Simulation summary

| compound | symmetry | case | theory | remark | result | measured |
|---|---|---|---|---|---|---|
| Ba2ZrTiO6 | No. 225 | under 5 GPa pressure | GW (G₀W₀@PBE) | - | computed band gap 3.78 eV | Ba2ZrTiO6 (alloy, Pm-3m) at ambient pressure: band gap 3.3 eV (diffuse reflectance) |
| HfSeO | - | 2D sheet, both in-plane lattice constants changed by +2% | CHGNet 0.3.0+D3(BJ) (machine-learned potential) | - | lowest optical phonon at the zone centre (negative if imaginary) 85.30 cm⁻¹ | - |
| Sr2HgB2O6 | No. 166 | (0001) plane strained biaxially by -2% | LAK | - | mean electron effective mass 0.40 m_e | - |
| CdTeMoO6 | P-421m | +2% biaxial strain in the (001) plane | PBE+D3(BJ) | - | computed band gap 3.12 eV | unstrained CdTeMoO6 (tetragonal, P-421m): band gap 3.59 eV |
| ZrS2 | - | sheet, +1.5% uniaxial strain along a shortest lattice vector, other dimensions held | PET-MAD-S 1.6 (machine-learned potential) | without LO-TO splitting | highest zone-center phonon frequency 332 cm-1 | - |
| VNCl | No. 65 | under 2 GPa pressure | LDA | - | density of states within about 0.2 eV of the Fermi level 0.501 states/eV per atom; spin polarisation near the Fermi level 47.02 %; largest spin moment on one atom 0.724 μB | - |
| TaNbMoP3 | No. 174 | - | LDA | - | computed band gap 0.00 eV | - |
| Na4MnSiF12 | No. 166 | - | PBEsol | - | formation energy -2.78 eV/atom | - |
| epsilon-InSe | No. 187 | (0001) plane strained biaxially by -1.5% | PBE+D4 | - | energy relative to the unstrained cell 3.184 meV/atom; mean in-plane stress, positive in tension -1.193 GPa | - |
| CdHgSe2 | No. 115 | (001) plane strained biaxially by +1% | PBE | - | volume 30.4 Å³/atom | - |
| PtSi2C2Sn | No. 44 | uniaxially strained by +2% along [100] | PET-OMat-S (machine-learned potential) | - | energy relative to the unstrained cell 4.620 meV/atom; uniaxial stress, positive in tension 4.978 GPa | - |
| SrPbRu2O6 | No. 51 | Pmma ordering, 33% unlike pairs | PBEsol | - | net magnetic moment 0.33 μB/atom | - |
| ScInO3 | No. 155 | - | PBEsol | - | formation energy -2.62 eV/atom | - |
| Pb2HfTiO6 | No. 225 | uniaxially strained by +2.4% along [110] | LDA+U | - | computed band gap 2.31 eV | - |
| W2S3Se | - | 2D sheet, both in-plane lattice constants changed by +1% | Stillinger-Weber (force field) | - | energy relative to the unstrained cell 2.751 meV/atom; mean in-plane stress, positive in tension 1.478 N/m | - |
| Pd2GeSi | No. 26 | (001) plane strained biaxially by +1.5% | PBEsol | - | longest distance from Si to its first shell of neighbours 2.863 Å; strain normal to the (001) plane -1.298 % | - |
| tetrataenite (NiFe) | - | +1% axial strain along [100] at fixed cross-section | PBE | - | mean distance to the nearest neighbour 2.514 Å; shortest distance from Ni to its first shell of neighbours 2.514 Å; longest distance from Ni to its first shell of neighbours 2.540 Å | - |
| Ni2GaAs | No. 26 | - | MACE-MPA-0 (machine-learned potential) | - | volume 13.9 Å³/atom | - |
| Pb2AsTaO6 | No. 38 | at the lattice parameters of Pb2SbTaO6 | PBE | - | computed smallest direct gap 1.670 eV | - |
| Mg2Hg3Te5 | No. 44 | - | MACE-MPA-0 (machine-learned potential) | - | volume 36.1 Å³/atom | - |
| ScTaIr6B | No. 216 | - | PBE | - | density of states within about 0.2 eV of the Fermi level 0.376 states/eV per atom | - |
| Ba2ScNbO6 | No. 123 | (001) plane strained biaxially by -3% | PBEsol | doubtful | mean electron effective mass 0.41 m_e | - |
| FePtNi6 | Cmcm | - | PBE | - | net magnetic moment 0.88 μB/atom | - |
| Zn2SSe | No. 156 | (0001) plane strained biaxially by +0.8% | PBEsol | - | mean electron effective mass 0.13 m_e | - |
| YScNb2O8 | No. 3 | (001) plane strained biaxially by +0.75% | PBEsol | - | energy relative to the unstrained cell 0.421 meV/atom; mean in-plane stress, positive in tension 1.140 GPa | - |
| Nb2Mo2S5Se3 | - | 2D sheet | PBE | - | formation energy -0.88 eV/atom | - |
| Pt3NiGe2Si2 | No. 6 | - | PBEsol | - | volume 14.8 Å³/atom | - |
| SnSi5C6 | No. 156 | uniaxially strained by -3% along [1-100] | MACE-MPA-0 (machine-learned potential) | - | volume 11.2 Å³/atom | - |
| cubic Sr2NiWO6 | No. 225 | - | PBEsol | - | density 7.082 g/cm³; mean distance to the nearest neighbour 2.095 Å; lattice constant a 7.840 Å; mean distance from the Ni site to its 6 nearest neighbours 2.006 Å | Sr2NiWO6 (tetragonal double perovskite, I4/m): density 6.97 g/cm³ (powder, nanostructure, 292 K, X-ray density, nanocrystalline, 49 nm crystallites, XRD Rietveld refinement) |
| LuSc2N3 | No. 71 | +2.4% axial strain along [001] at fixed cross-section | r2SCAN | without LO-TO splitting | highest zone-center phonon frequency 543 cm-1 | - |
| Fe2PdCu | No. 156 | - | PET-OMat-S (machine-learned potential) | - | lowest optical phonon at the zone centre (negative if imaginary) -83.20 cm⁻¹ | - |
| RuIrGeSi | No. 99 | (001) plane strained biaxially by -1% | r2SCAN | - | computed band gap 0.00 eV | - |